Crystal  Space group  Case  Theory  Remark  Theoretical Eg^dir [eV]  measured
Pb3Se2Te  Immm  (100)-oriented surface, 6.7 Å film  GGA-PBE  doubtful: the gap is so narrow that the bands may be crossed or inverted  0.029  -
InGa2As3  Cmc21  (010) surface, 3.5 Å film  HSE06@PBE  -  2.420  -
CdPSe3  R-3  two-dimensional (2D) nanosheet, 1 layer  LAK  -  2.437  -
gamma-TaNO  -  (001)-oriented surface, 12.8 Å film  rev-vdW-DF2  -  1.848  bulk TaNO (C2/m): smallest direct gap 2.59 eV (powder, optical)
Ga3AlN4  Cm  -  HSE06@PBE  -  3.490  Ga3AlN4 (alloy, P63mc): band gap 3.95 eV (film, 106 nm, 300 K, spectroscopic ellipsometry)
Pb2ZrTiO6  Amm2  -  revPBE  -  2.319  -
CsPbBr3  Pnma  (010)-oriented surface, 6.7 Å film  revPBE  -  3.494  -
InGaZnO4  R3m  (11-20)-oriented surface, 5.0 Å film  PBE0+D4  doubtful: the cell's symmetry or starting geometry may have kept it from a lower structure  3.339  bulk InGaZnO4 (R-3m): band gap 3.5 eV (single crystal)
polar orthorhombic ZrO2  -  (100)-oriented surface, 10.6 Å film  HSE06@PBE  -  5.631  bulk ZrO2 (monoclinic, P21/c): smallest direct gap 5.3 eV (electron energy loss spectroscopy)
SnSi5  P3m1  (11-20) surface, 4.0 Å film, hydrogen-capped  PBE0  -  3.450  -
GeSi3  R3m  (11-20)-oriented surface, 11.6 Å film, hydrogen-capped  HSE06@PBE  -  1.545  -
layered hexagonal AlN  P63/mmc  -  RPBE  -  3.454  AlN (F-43m): smallest direct gap 5.93 eV (film, spectroscopic ellipsometry)
Ca2NCl  R-3m  (11-20)-oriented surface, 10.9 Å film  GGA-PBE  -  1.330  -
InGaS2  P-3m1  two-dimensional (2D) nanosheet, 3 layers  HSE06@PBE  -  2.065  -
As2Se3  C2/m  two-dimensional (2D) nanosheet, 2 layers  RPBE+D3  -  0.827  bulk As2Se3 (phase not stated): smallest direct gap 2.2 eV (single crystal, optical absorption and photoconduction)
HfSnO4  Cmmm  (010)-oriented surface, 13.6 Å film  HSE06@PBE  -  3.721  -